Relaxed structures from a DFT study of P on La's site in La2O3 (Ia-3)

They can include metastable forms and reference structures, such as a clean host or a free molecule. Learned potentials proposed many of the starting structures, and made any amorphous part.

A periodic cell (La31O48P, charge +2), relaxed in r2SCAN with forces of up to 0.19 eV/Å left:
80
Lattice="0 0 -11.3787 0 11.3787 0 11.3787 0 0" pbc="T T T"
La 0.014 5.674 -11.363
La 2.853 3.195 -11.262
O 10.48 10.475 -10.992
O 4.086 1.444 -10.227
O 7.262 4.217 -10.229
O 1.642 7.191 -10.173
O 1.423 10.402 -10.155
O 6.88 7.288 -9.952
O 1.197 4.157 -9.868
O 4.463 9.742 -9.896
O 7.123 1.078 -9.812
O 4.215 4.489 -9.818
O 9.954 7.044 -9.758
O 9.923 1.941 -9.675
La 5.737 2.817 -8.871
La 0.109 8.507 -8.844
La 8.939 0.16 -8.558
La 3.192 0.05 -8.517
La 2.564 5.681 -8.484
La 8.231 5.677 -8.545
La 11.375 2.883 -8.189
La 5.721 8.532 -8.204
O 1.461 1.116 -7.256
O 10.281 9.854 -7.319
O 7.2 10.253 -7.328
O 4.501 1.568 -7.18
O 6.875 4.093 -7.163
O 9.932 4.573 -7.24
O 4.251 6.86 -7.249
O 1.183 7.341 -7.158
O 7.303 7.144 -6.872
O 4.082 9.919 -6.866
O 9.794 1.427 -6.769
O 1.625 4.255 -6.795
La 8.561 8.887 -5.769
La 0.006 0.008 -5.662
La 2.848 2.5 -5.67
La 8.534 3.169 -5.656
La 0.009 5.704 -5.681
La 5.71 5.669 -5.69
La 5.709 11.363 -5.712
La 2.898 8.205 -5.637
O 7.218 1.459 -4.564
O 4.109 4.19 -4.52
O 9.816 7.19 -4.515
O 1.641 9.916 -4.374
O 6.85 9.728 -4.299
O 10.248 4.136 -4.211
O 4.533 7.221 -4.214
O 9.935 10.182 -4.161
O 4.182 1.094 -4.067
O 1.203 1.55 -4.118
O 7.162 4.529 -4.08
O 1.454 6.862 -4.062
La 5.692 2.81 -3.162
La 11.32 8.502 -3.182
La 8.192 0.004 -2.877
La 3.163 5.615 -2.846
La 8.877 5.693 -2.841
La 2.526 11.363 -2.849
La 5.718 8.51 -2.567
La 11.265 2.857 -2.529
O 9.628 1.488 -1.953
O 7.222 6.893 -1.554
O 4.163 10.135 -1.614
O 6.725 1.505 -1.468
O 1.479 4.419 -1.5
O 10.239 7.283 -1.451
O 4.489 4.046 -1.431
O 4.159 7.08 -1.195
O 1.015 9.816 -1.168
O 9.81 4.315 -1.107
O 7.278 9.893 -1.142
O 0.963 0.818 -0.538
La 8.53 8.209 -0.085
La 8.553 2.492 -0.048
La 5.745 5.635 -0.019
La 3.031 8.707 -0.008
P 0.543 10.806 -0.026
La 5.694 11.362 -0.009

A periodic cell (La31O48P), relaxed in r2SCAN with forces of up to 0.11 eV/Å left:
80
Lattice="0 0 -11.3787 0 11.3787 0 11.3787 0 0" pbc="T T T"
La 0.021 5.674 -11.369
La 2.856 3.155 -11.304
La 8.524 8.211 -11.348
O 7.251 4.202 -10.25
O 1.429 10.602 -10.293
O 4.123 1.447 -10.203
O 1.598 7.258 -10.211
O 1.208 4.135 -9.892
O 6.823 7.219 -9.918
O 4.458 9.736 -9.909
O 9.503 9.688 -9.898
O 7.107 1.099 -9.819
O 4.207 4.493 -9.808
O 9.949 1.908 -9.704
O 9.979 6.793 -9.746
La 5.728 2.815 -8.884
La 11.294 8.576 -8.915
La 8.899 0.062 -8.561
La 3.178 0.042 -8.544
La 8.224 5.631 -8.548
La 2.52 5.725 -8.532
La 11.359 2.859 -8.196
La 5.729 8.525 -8.207
O 1.48 1.129 -7.273
O 4.249 6.85 -7.275
O 7.17 10.23 -7.271
O 4.5 1.56 -7.198
O 9.923 4.55 -7.219
O 1.161 7.324 -7.174
O 6.864 4.075 -7.149
O 10.336 9.82 -7.109
O 7.311 7.135 -6.864
O 4.085 9.915 -6.875
O 1.628 4.277 -6.823
O 9.864 1.471 -6.72
La 2.863 2.531 -5.705
La 8.564 3.164 -5.653
La 0.006 5.728 -5.701
La 5.713 5.68 -5.694
La 2.861 8.199 -5.685
La 8.57 8.876 -5.726
La 5.712 11.37 -5.725
La 0.015 0.016 -5.65
O 7.242 1.454 -4.564
O 4.125 4.211 -4.534
O 9.821 7.196 -4.493
O 1.65 9.905 -4.432
O 6.847 9.747 -4.284
O 1.258 1.591 -4.153
O 10.268 4.148 -4.209
O 4.523 7.235 -4.238
O 4.246 1.155 -4.126
O 7.178 4.535 -4.089
O 1.458 6.862 -4.067
O 9.935 10.191 -4.101
La 5.716 2.83 -3.175
La 11.351 8.537 -3.157
La 3.167 5.633 -2.853
La 2.62 11.374 -2.914
La 8.197 11.377 -2.862
La 8.888 5.706 -2.825
La 5.729 8.493 -2.562
La 11.32 2.855 -2.543
O 9.66 1.497 -1.96
O 7.15 6.815 -1.599
O 4.231 10.148 -1.631
O 6.734 1.51 -1.472
O 4.496 4.046 -1.454
O 1.502 4.43 -1.535
O 10.273 7.308 -1.436
O 1.14 9.972 -1.324
O 4.103 7.109 -1.191
O 7.272 9.873 -1.174
O 9.819 4.305 -1.123
O 1.534 1.027 -0.83
P 0.643 11.15 -0.244
La 8.572 2.484 -0.038
La 5.704 5.641 -0.018
La 2.957 8.789 -0.037
La 5.723 11.347 -0.004

A periodic cell (La31O48P, charge +1, atomic moments summing to 0.6 μB), relaxed in r2SCAN with forces of up to 0.10 eV/Å left:
80
Lattice="0 0 -11.3787 0 11.3787 0 11.3787 0 0" pbc="T T T"
La 0.001 5.675 -11.375
La 8.529 8.222 -11.365
La 2.881 3.208 -11.288
O 1.352 10.686 -10.254
O 4.109 1.452 -10.214
O 7.268 4.205 -10.24
O 1.593 7.271 -10.217
O 9.612 9.738 -10.01
O 1.208 4.166 -9.89
O 6.832 7.245 -9.926
O 4.425 9.727 -9.911
O 7.105 1.101 -9.821
O 4.219 4.52 -9.811
O 9.958 6.804 -9.756
O 10.011 1.839 -9.741
La 5.737 2.833 -8.885
La 11.285 8.54 -8.902
La 8.911 0.037 -8.586
La 3.217 0.061 -8.499
La 8.216 5.644 -8.543
La 2.521 5.733 -8.511
La 11.371 2.848 -8.21
La 5.722 8.517 -8.201
O 1.492 1.125 -7.263
O 4.248 6.855 -7.263
O 7.172 10.213 -7.286
O 4.518 1.565 -7.192
O 6.864 4.074 -7.151
O 9.928 4.538 -7.24
O 1.159 7.309 -7.16
O 10.312 9.81 -7.128
O 7.299 7.134 -6.861
O 4.097 9.922 -6.853
O 1.631 4.263 -6.827
O 9.86 1.463 -6.749
La 0 0.01 -5.67
La 2.867 2.544 -5.705
La 8.558 3.158 -5.672
La 0.013 5.703 -5.705
La 5.712 5.673 -5.694
La 2.862 8.189 -5.682
La 8.556 8.869 -5.728
La 5.743 11.366 -5.726
O 7.263 1.451 -4.545
O 4.127 4.202 -4.526
O 9.823 7.181 -4.506
O 1.65 9.905 -4.408
O 6.847 9.752 -4.273
O 10.246 4.129 -4.214
O 4.519 7.229 -4.229
O 4.249 1.137 -4.13
O 1.257 1.586 -4.149
O 7.171 4.525 -4.094
O 1.453 6.853 -4.069
O 9.93 10.185 -4.12
La 5.724 2.83 -3.169
La 11.319 8.508 -3.194
La 2.627 0.008 -2.967
La 3.166 5.625 -2.86
La 8.865 5.699 -2.838
La 8.212 11.371 -2.847
La 5.723 8.497 -2.569
La 11.299 2.86 -2.547
O 9.755 1.385 -1.856
O 7.148 6.832 -1.613
O 4.16 10.145 -1.62
O 6.761 1.512 -1.472
O 4.514 4.066 -1.452
O 1.491 4.423 -1.536
O 10.268 7.3 -1.452
O 0.986 10.04 -1.259
O 4.105 7.112 -1.17
O 7.234 9.879 -1.172
O 9.81 4.289 -1.149
O 1.447 1.078 -0.782
P 0.753 11.185 -0.216
La 8.584 2.471 -0.028
La 5.742 5.647 -0.019
La 2.985 8.747 -0.028
La 5.708 11.365 -0.011

A periodic cell (La31O48P, charge +2), relaxed in r2SCAN with forces of up to 0.18 eV/Å left:
80
Lattice="0 0 -11.3787 0 11.3787 0 11.3787 0 0" pbc="T T T"
La 8.501 2.531 -11.376
La 8.531 8.218 -11.362
La 5.707 11.278 -11.374
La 5.683 5.684 -11.349
O 4.875 9.427 -10.274
O 7.253 4.219 -10.217
O 1.597 7.218 -10.185
O 9.901 9.94 -10.197
O 10.201 1.601 -9.912
O 1.135 4.138 -9.936
O 6.907 7.228 -9.873
O 7.093 1.146 -9.794
O 4.192 4.414 -9.767
O 9.959 6.899 -9.774
O 3.565 0.92 -9.47
O 1.783 10.485 -9.447
La 5.701 2.825 -8.753
La 0.012 8.523 -8.829
P 2.721 0 -8.535
La 8.862 0 -8.536
La 2.516 5.689 -8.537
La 8.224 5.691 -8.537
La 5.7 8.555 -8.317
La 0.01 2.857 -8.246
O 1.775 0.887 -7.627
O 3.565 10.457 -7.6
O 9.959 4.484 -7.298
O 4.191 6.964 -7.308
O 7.094 10.232 -7.282
O 6.907 4.153 -7.199
O 10.202 9.777 -7.161
O 1.134 7.241 -7.138
O 9.903 1.439 -6.877
O 1.597 4.161 -6.888
O 7.254 7.159 -6.853
O 4.876 1.955 -6.793
La 5.711 0.099 -5.701
La 2.936 2.54 -5.679
La 8.536 3.158 -5.715
La 5.68 5.699 -5.726
La 11.363 5.657 -5.685
La 2.768 8.176 -5.695
La 8.501 8.85 -5.695
La 0.004 11.308 -5.677
O 7.282 1.427 -4.558
O 4.074 4.236 -4.505
O 9.799 7.15 -4.517
O 1.62 9.898 -4.541
O 1.151 1.564 -4.304
O 4.504 7.314 -4.271
O 10.193 4.09 -4.234
O 1.484 6.874 -4.154
O 6.849 9.811 -4.224
O 4.224 1.134 -4.077
O 7.134 4.524 -4.145
O 9.96 10.23 -4.125
La 5.687 2.842 -3.17
La 11.372 8.53 -3.15
La 2.513 0 -2.848
La 8.211 -0.001 -2.846
La 3.175 5.689 -2.849
La 8.831 5.688 -2.846
La 11.37 2.849 -2.543
La 5.683 8.539 -2.523
O 9.961 1.147 -1.567
O 7.133 6.856 -1.554
O 4.222 10.246 -1.618
O 6.848 1.568 -1.468
O 1.483 4.507 -1.541
O 10.193 7.288 -1.462
O 4.504 4.068 -1.425
O 1.152 9.812 -1.388
O 1.62 1.482 -1.154
O 9.8 4.229 -1.175
O 4.075 7.141 -1.19
O 7.281 9.952 -1.136
La 0.007 0.07 -0.014
La 2.768 3.204 -0.002
La 11.362 5.723 -0.006
La 2.941 8.838 -0.014

A periodic cell (La31O48P), relaxed in r2SCAN with forces of up to 0.17 eV/Å left:
80
Lattice="0 0 -11.3787 0 11.3787 0 11.3787 0 0" pbc="T T T"
La 5.686 5.662 -11.357
La 8.537 8.206 -11.366
O 3.747 1.039 -10.175
O 7.287 4.242 -10.214
O 1.581 7.234 -10.241
O 9.922 9.919 -10.246
O 10.191 1.592 -9.966
O 1.152 4.131 -9.953
O 6.806 7.32 -9.924
O 1.88 10.614 -9.922
O 7.094 1.132 -9.847
O 4.205 4.401 -9.787
O 4.309 9.97 -9.846
O 9.947 6.909 -9.747
P 3.26 11.158 -9.242
La 0.028 8.542 -8.858
La 5.706 2.816 -8.786
La 8.863 11.374 -8.567
La 2.501 5.681 -8.544
La 8.19 5.722 -8.519
La 11.354 2.856 -8.218
La 5.649 8.558 -8.1
O 9.902 4.561 -7.268
O 4.197 6.797 -7.314
O 7.182 10.227 -7.33
O 1.273 1.337 -7.153
O 6.894 4.147 -7.212
O 1.124 7.279 -7.186
O 10.231 9.787 -7.209
O 9.702 1.454 -6.894
O 4.823 1.904 -6.909
O 1.601 4.273 -6.874
O 7.222 7.172 -6.846
O 4.434 9.618 -6.418
La 2.843 2.461 -5.788
La 0.013 0.022 -5.736
La 5.686 0.023 -5.734
La 8.517 3.169 -5.708
La 5.634 5.64 -5.719
La 11.375 5.685 -5.705
La 2.851 8.183 -5.658
La 8.532 8.879 -5.713
O 7.319 1.477 -4.471
O 4.061 4.206 -4.507
O 9.774 7.157 -4.542
O 1.563 9.899 -4.53
O 1.155 1.555 -4.198
O 10.202 4.105 -4.242
O 4.528 7.179 -4.191
O 6.927 9.784 -4.196
O 4.221 1.118 -4.079
O 7.119 4.532 -4.125
O 1.435 6.822 -4.059
O 9.912 10.214 -4.117
La 5.654 2.821 -3.214
La 11.352 8.533 -3.195
La 2.513 0.002 -2.902
La 8.839 5.692 -2.867
La 8.226 11.375 -2.882
La 3.164 5.638 -2.849
La 0 2.854 -2.556
La 5.718 8.494 -2.582
O 9.926 1.179 -1.592
O 7.15 6.835 -1.562
O 4.254 10.159 -1.607
O 6.813 1.573 -1.451
O 1.457 4.507 -1.535
O 10.192 7.275 -1.459
O 1.149 9.769 -1.452
O 4.508 4.046 -1.425
O 1.577 1.478 -1.206
O 9.779 4.247 -1.169
O 4.114 7.123 -1.158
O 7.276 9.918 -1.123
La 0.004 0.078 -0.056
La 2.84 8.808 -0.148
La 5.745 11.365 -0.103
La 8.521 2.544 -0.01
La 2.782 3.15 -0.004
La 11.36 5.695 -0.009

A periodic cell (La31O48P, charge +1, atomic moments summing to 0.6 μB), relaxed in r2SCAN with forces of up to 0.16 eV/Å left:
80
Lattice="0 0 -11.3787 0 11.3787 0 11.3787 0 0" pbc="T T T"
La 8.531 2.528 -11.371
La 5.694 5.706 -11.372
La 5.682 0.006 -11.35
O 4.334 1.677 -10.539
O 7.27 4.23 -10.246
O 1.576 7.225 -10.181
O 9.916 9.925 -10.187
O 4.747 9.555 -10.139
O 10.251 1.591 -9.9
O 1.135 4.139 -9.912
O 6.901 7.27 -9.89
O 7.211 1.143 -9.781
O 4.211 4.592 -9.778
O 9.942 6.86 -9.783
O 1.732 10.387 -9.312
La 5.651 2.795 -8.897
La 11.337 8.462 -8.806
La 8.2 5.673 -8.551
La 8.883 0.001 -8.528
La 2.515 5.695 -8.54
La 5.696 8.537 -8.316
P 2.602 11.135 -8.255
La 0.008 2.874 -8.239
O 1.701 0.768 -7.469
O 9.955 4.492 -7.318
O 4.188 6.964 -7.28
O 3.359 10.182 -7.292
O 7.078 10.227 -7.289
O 6.894 4.159 -7.176
O 1.112 7.222 -7.123
O 10.196 9.762 -7.126
O 4.722 1.807 -6.957
O 9.907 1.445 -6.857
O 1.591 4.137 -6.88
O 7.26 7.161 -6.866
La 5.715 0.111 -5.71
La 2.939 2.534 -5.673
La 8.518 3.168 -5.734
La 11.365 5.647 -5.669
La 5.679 5.695 -5.735
La 2.755 8.167 -5.672
La 8.487 8.842 -5.687
La 11.339 11.309 -5.607
O 7.264 1.443 -4.596
O 4.086 4.237 -4.537
O 9.792 7.142 -4.518
O 1.595 9.899 -4.49
O 1.155 1.567 -4.297
O 4.508 7.325 -4.27
O 6.827 9.825 -4.253
O 10.183 4.085 -4.246
O 4.237 1.153 -4.083
O 7.141 4.53 -4.139
O 1.458 6.868 -4.141
O 9.934 10.204 -4.092
La 5.699 2.863 -3.156
La 11.374 8.522 -3.133
La 3.188 5.712 -2.859
La 2.53 0.007 -2.822
La 8.201 0.005 -2.843
La 8.839 5.682 -2.842
La 0.01 2.864 -2.542
La 5.698 8.561 -2.527
O 9.969 1.129 -1.564
O 1.45 4.566 -1.641
O 7.155 6.869 -1.574
O 4.224 10.218 -1.626
O 6.926 1.611 -1.51
O 4.548 4.175 -1.501
O 10.206 7.277 -1.459
O 1.16 9.816 -1.369
O 1.574 1.489 -1.182
O 9.809 4.223 -1.175
O 4.081 7.176 -1.176
O 7.341 9.917 -1.207
La 0 0.081 -0.029
La 2.874 3.199 -0.023
La 0.008 5.699 -0.02
La 8.548 8.231 -0.007
La 2.946 8.848 0.001

A periodic cell (La31O48P, charge +1, atomic moments summing to 0.3 μB), relaxed in r2SCAN with forces of up to 0.18 eV/Å left:
80
Lattice="0 0 -11.3787 0 11.3787 0 11.3787 0 0" pbc="T T T"
La 0.02 5.675 -11.352
La 2.918 3.192 -11.33
O 10.448 10.364 -10.971
O 4.1 1.478 -10.163
O 7.291 4.234 -10.218
O 1.656 7.184 -10.161
O 1.397 10.383 -10.136
O 1.198 4.149 -9.873
O 6.905 7.314 -9.939
O 4.463 9.756 -9.911
O 7.11 1.101 -9.819
O 4.252 4.517 -9.809
O 9.929 1.907 -9.681
O 9.958 7.043 -9.743
La 5.748 2.838 -8.858
La 0.109 8.493 -8.825
La 3.194 0.052 -8.52
La 8.911 0.159 -8.548
La 2.574 5.67 -8.484
La 8.239 5.683 -8.529
La 11.367 2.881 -8.205
La 5.716 8.525 -8.211
O 1.455 1.123 -7.267
O 10.256 9.831 -7.32
O 7.192 10.232 -7.334
O 4.5 1.578 -7.181
O 9.935 4.574 -7.229
O 4.258 6.847 -7.245
O 1.171 7.315 -7.151
O 6.883 4.097 -7.14
O 7.298 7.139 -6.864
O 4.086 9.912 -6.876
O 9.769 1.434 -6.768
O 1.622 4.243 -6.811
La 8.548 8.874 -5.76
La 2.837 2.499 -5.667
La 0.024 5.677 -5.667
La 5.722 5.666 -5.671
La 2.878 8.21 -5.652
La 0.005 11.373 -5.67
La 5.709 11.369 -5.73
La 8.527 3.172 -5.627
O 7.201 1.465 -4.556
O 4.108 4.189 -4.525
O 9.819 7.17 -4.527
O 1.596 9.903 -4.421
O 6.85 9.743 -4.302
O 4.174 1.032 -4.169
O 1.164 1.532 -4.164
O 10.267 4.123 -4.188
O 4.533 7.236 -4.221
O 9.92 10.182 -4.163
O 7.152 4.519 -4.056
O 1.461 6.864 -4.067
La 11.319 8.504 -3.2
La 5.609 2.772 -3.126
La 8.193 0.021 -2.878
La 2.564 0.013 -2.835
La 3.185 5.635 -2.843
La 8.878 5.684 -2.84
La 5.734 8.514 -2.574
La 11.321 2.843 -2.509
O 9.636 1.51 -1.984
O 7.238 6.906 -1.558
O 4.163 10.107 -1.63
O 6.76 1.533 -1.471
O 1.497 4.499 -1.487
O 10.238 7.277 -1.456
O 4.575 4.175 -1.428
O 4.178 7.115 -1.185
O 1.004 9.766 -1.153
O 7.263 9.907 -1.156
O 9.829 4.311 -1.107
O 0.846 0.769 -0.522
La 8.545 8.233 -0.088
La 5.649 0.038 -0.046
La 8.565 2.497 -0.048
La 5.772 5.673 -0.001
La 3.028 8.713 -0.004
P 0.506 10.748 -0.014

A periodic cell (La63O96P, charge +2), relaxed in r2SCAN:
160
Lattice="-11.3787 -11.3787 0 -11.3787 0 -11.3787 0 -11.3787 -11.3787" pbc="T T T"
O -12.258 -12.306 -22.373
O -15.876 -15.444 -21.315
O -18.56 -18.253 -21.18
La -13.847 -11.199 -19.952
La -14.543 -17.026 -19.902
La -17.063 -14.181 -19.589
La -11.401 -8.476 -19.587
O -12.505 -12.916 -18.733
O -15.576 -12.469 -18.683
O -9.911 -10.242 -18.704
O -18.241 -21.195 -18.583
O -18.522 -15.871 -18.648
O -15.896 -18.629 -18.545
O -21.163 -18.491 -18.192
O -15.476 -15.575 -18.243
O -12.99 -9.933 -18.179
La -17.064 -17.058 -17.08
La -11.391 -17.051 -17.07
La -14.196 -13.844 -17.141
La -11.354 -11.37 -17.085
La -8.538 -8.854 -17.082
La -14.242 -19.579 -17.048
La -19.898 -14.539 -17.043
La -11.374 -5.681 -17.047
O -15.537 -21.3 -15.967
O -18.662 -18.527 -15.935
O -12.963 -15.569 -15.943
O -9.789 -12.846 -15.912
O -15.504 -9.904 -15.875
O -12.526 -18.617 -15.612
O -18.225 -15.489 -15.612
O -15.874 -12.972 -15.641
O -10.232 -9.783 -15.631
O -12.544 -7.26 -15.57
O -15.604 -18.215 -15.492
O -9.924 -15.928 -15.467
O -12.829 -12.523 -15.544
O -7.184 -10.222 -15.519
O -21.311 -15.874 -15.444
La -17.086 -19.928 -14.572
La -11.383 -14.209 -14.557
La -19.582 -17.092 -14.247
La -13.902 -17.022 -14.232
La -14.529 -11.373 -14.24
La -8.873 -11.375 -14.221
La -3.227 -11.363 -14.226
La -13.898 -5.721 -14.205
La -11.522 -19.881 -13.907
La -17.02 -14.229 -13.945
La -5.727 -14.231 -13.887
La -11.376 -8.539 -13.886
O -13.152 -21.262 -13.327
O -15.598 -15.887 -12.979
O -18.577 -12.579 -12.959
O -7.185 -12.573 -12.981
O -12.845 -10.209 -12.954
O -9.892 -18.366 -12.895
O -4.685 -9.845 -12.857
O -6.878 -7.282 -12.861
O -9.931 -6.817 -12.938
O -12.533 -15.451 -12.838
O -10.243 -12.945 -12.839
O -15.899 -9.811 -12.82
O -12.545 -4.12 -12.825
O -18.602 -15.636 -12.578
O -15.485 -12.838 -12.561
O -12.982 -18.435 -12.526
O -7.285 -15.633 -12.52
O -21.72 -12.968 -12.546
O -4.121 -12.856 -12.486
O -9.802 -9.903 -12.541
O -12.946 -7.14 -12.494
La -14.247 -3.161 -11.463
La -17.026 -17.125 -11.405
La -11.392 -17.061 -11.367
La -5.693 -17.053 -11.358
La -14.228 -14.555 -11.363
La -19.699 -14.036 -11.374
La -8.566 -13.895 -11.37
La -17.022 -11.381 -11.38
La -11.382 -11.378 -11.364
La -5.746 -11.375 -11.376
La -14.21 -8.861 -11.36
La -2.866 -8.864 -11.435
La -8.534 -8.208 -11.375
La -11.364 -5.7 -11.369
P -10.815 -0.596 -11.406
La -8.537 -19.551 -11.261
O -18.639 -9.924 -10.257
O -9.811 -15.589 -10.193
O -12.984 -12.838 -10.193
O -7.324 -9.915 -10.179
O -4.151 -7.173 -10.227
O -15.476 -7.128 -10.203
O -9.733 -4.194 -10.189
O -9.934 -0.986 -10.153
O -10.189 -18.608 -9.877
O -15.932 -15.505 -9.918
O -18.241 -12.991 -9.91
O -6.907 -12.978 -9.891
O -12.542 -9.79 -9.888
O -10.229 -7.254 -9.899
O -12.853 -15.918 -9.789
O -9.944 -12.531 -9.773
O -4.279 -10.279 -9.808
O -15.607 -10.22 -9.784
O -7.153 -6.85 -9.799
O -12.814 -4.333 -9.764
O -1.476 -9.422 -9.696
La -5.701 -8.559 -8.86
La -17.032 -8.522 -8.855
La -11.282 -2.881 -8.854
La -11.397 -14.222 -8.842
La -8.869 -17.023 -8.496
La -13.893 -11.382 -8.507
La -8.233 -11.378 -8.504
La -19.543 -11.321 -8.533
La -8.829 -5.734 -8.507
La -3.177 -5.737 -8.538
La -11.377 -8.54 -8.178
La -5.676 -2.88 -8.182
O -15.609 -12.562 -7.273
O -12.838 -6.834 -7.293
O -9.937 -10.233 -7.191
O -1.468 -6.812 -7.211
O -7.155 -4.549 -7.241
O -10.222 -4.062 -7.182
O -10.211 -15.45 -7.117
O -12.531 -12.941 -7.11
O -6.873 -9.78 -7.109
O -4.534 -7.303 -7.136
O -7.316 -1.468 -6.885
O -7.27 -12.828 -6.815
O -12.95 -9.912 -6.802
O -9.784 -7.156 -6.82
O -4.104 -4.257 -6.842
La -14.244 -13.91 -5.682
La -5.669 -11.363 -5.697
La -2.848 -8.197 -5.659
La -5.691 -5.714 -5.669
La -8.513 -3.183 -5.652
La -5.711 -0.025 -5.687
La -11.418 -11.368 -5.635
La -8.543 -8.875 -5.645
O -7.274 -7.183 -4.483
O -1.58 -4.216 -4.476
O -9.763 -12.83 -4.364
O -6.86 -4.144 -4.196
O -4.582 -1.629 -4.246
O -12.856 -12.578 -4.087
O -10.184 -9.828 -4.08
O -4.237 -6.852 -4.061
O -7.187 -10.27 -4.028
La -11.452 -14.261 -3.169
La -5.687 -8.543 -3.132
La -8.862 -11.39 -2.844
La -8.225 -5.728 -2.813
O -4.187 -4.497 -1.53
O -6.864 -7.302 -1.4
O -10.411 -10.581 -0.542

A periodic cell (La63O96P), relaxed in r2SCAN:
160
Lattice="-11.3787 -11.3787 0 -11.3787 0 -11.3787 0 -11.3787 -11.3787" pbc="T T T"
La -17.082 -17.084 -22.744
O -15.94 -15.527 -21.277
O -13.283 -13.065 -21.277
O -18.554 -18.274 -21.164
La -14.548 -17.077 -19.898
La -13.888 -11.302 -19.944
La -17.034 -14.203 -19.571
La -11.411 -8.521 -19.572
O -9.902 -10.253 -18.675
O -18.256 -21.207 -18.569
O -18.51 -15.894 -18.639
O -15.591 -12.502 -18.616
O -15.902 -18.666 -18.51
O -12.451 -12.947 -18.492
O -21.156 -18.496 -18.181
O -15.457 -15.598 -18.217
O -12.925 -9.891 -18.114
La -17.05 -17.067 -17.062
La -11.394 -17.029 -17.082
La -19.89 -14.549 -17.054
La -14.187 -13.863 -17.082
La -17.027 -11.354 -17.079
La -5.718 -11.406 -17.067
La -8.541 -8.86 -17.069
La -14.222 -19.594 -17.025
La -11.369 -11.366 -17.048
La -11.367 -5.677 -17.036
O -15.538 -21.311 -15.957
O -18.654 -18.529 -15.919
O -12.961 -15.583 -15.898
O -9.768 -12.847 -15.869
O -15.476 -9.895 -15.872
O -12.505 -18.623 -15.598
O -18.212 -15.489 -15.604
O -15.883 -12.951 -15.602
O -10.202 -9.763 -15.588
O -12.536 -7.243 -15.567
O -15.593 -18.227 -15.468
O -9.924 -15.928 -15.471
O -12.831 -12.53 -15.455
O -7.17 -10.226 -15.502
O -21.299 -15.863 -15.436
La -17.078 -19.931 -14.554
La -11.37 -14.214 -14.534
La -19.581 -17.08 -14.234
La -13.881 -17.049 -14.209
La -14.535 -11.37 -14.213
La -8.861 -11.374 -14.203
La -3.213 -11.375 -14.226
La -13.9 -5.681 -14.194
La -11.456 -19.906 -13.917
La -17.016 -14.233 -13.924
La -5.718 -14.246 -13.892
La -11.373 -8.524 -13.88
O -13.121 -21.255 -13.347
O -15.587 -15.897 -12.96
O -18.51 -12.564 -12.996
O -7.184 -12.575 -12.962
O -9.914 -6.834 -12.956
O -9.886 -18.333 -12.9
O -12.839 -10.204 -12.94
O -4.662 -9.852 -12.857
O -12.518 -15.466 -12.821
O -10.233 -12.95 -12.813
O -15.907 -9.798 -12.817
O -6.865 -7.267 -12.848
O -12.521 -4.074 -12.822
O -21.607 -12.793 -12.717
O -18.632 -15.604 -12.56
O -12.946 -18.456 -12.513
O -7.304 -15.639 -12.525
O -4.144 -12.875 -12.539
O -15.472 -12.841 -12.527
O -9.803 -9.904 -12.518
O -12.962 -7.134 -12.508
P -22.108 -11.614 -11.639
La -11.372 -17.082 -11.357
La -14.209 -14.556 -11.358
La -19.792 -13.947 -11.411
La -8.545 -13.903 -11.359
La -17.035 -11.377 -11.379
La -11.372 -11.374 -11.354
La -5.708 -11.39 -11.371
La -14.211 -8.86 -11.359
La -2.837 -8.879 -11.419
La -8.538 -8.193 -11.363
La -11.377 -5.671 -11.376
La -5.668 -5.715 -11.383
La -14.264 -3.155 -11.351
La -8.533 -19.605 -11.298
O -9.943 -0.771 -10.306
O -9.795 -15.602 -10.183
O -12.968 -12.838 -10.191
O -18.602 -9.924 -10.206
O -7.321 -9.914 -10.194
O -15.488 -7.169 -10.199
O -4.14 -7.153 -10.242
O -9.789 -4.111 -10.23
O -10.18 -18.642 -9.884
O -15.916 -15.485 -9.914
O -18.269 -12.99 -9.926
O -6.878 -12.985 -9.881
O -12.536 -9.782 -9.887
O -10.227 -7.235 -9.903
O -12.84 -15.915 -9.78
O -9.926 -12.536 -9.766
O -15.594 -10.238 -9.789
O -4.306 -10.246 -9.803
O -7.17 -6.818 -9.796
O -1.461 -9.449 -9.701
O -12.8 -4.574 -9.749
La -5.699 -8.537 -8.876
La -11.486 -2.789 -8.921
La -11.378 -14.226 -8.842
La -17.044 -8.543 -8.85
La -8.856 -17.057 -8.502
La -13.884 -11.378 -8.51
La -8.21 -11.383 -8.511
La -19.578 -11.328 -8.548
La -3.173 -5.724 -8.539
La -8.887 -5.648 -8.535
La -11.374 -8.521 -8.186
La -5.69 -2.864 -8.2
O -15.61 -12.552 -7.284
O -12.848 -6.866 -7.252
O -7.162 -4.53 -7.267
O -9.921 -10.21 -7.231
O -1.461 -6.796 -7.218
O -10.251 -4.063 -7.178
O -10.204 -15.464 -7.122
O -12.525 -12.946 -7.127
O -6.857 -9.78 -7.137
O -4.53 -7.284 -7.149
O -7.315 -1.466 -6.894
O -7.26 -12.83 -6.808
O -12.945 -9.915 -6.812
O -9.786 -7.126 -6.843
O -4.108 -4.238 -6.85
La -14.234 -13.899 -5.69
La -11.391 -11.368 -5.66
La -8.524 -8.838 -5.689
La -2.829 -8.188 -5.667
La -5.695 -5.694 -5.685
La -8.55 -3.175 -5.682
O -9.768 -12.834 -4.457
O -7.263 -7.16 -4.506
O -1.57 -4.192 -4.482
O -4.572 -1.632 -4.261
O -10.155 -9.809 -4.158
O -6.877 -4.133 -4.222
O -12.845 -12.559 -4.108
O -7.132 -10.206 -4.092
O -4.226 -6.83 -4.084
La -11.428 -14.216 -3.159
La -5.67 -8.517 -3.151
La -8.774 -11.381 -2.926
La -8.226 -5.723 -2.825
O -4.263 -4.567 -1.581
O -6.876 -7.323 -1.425
O -9.838 -10.357 -0.837
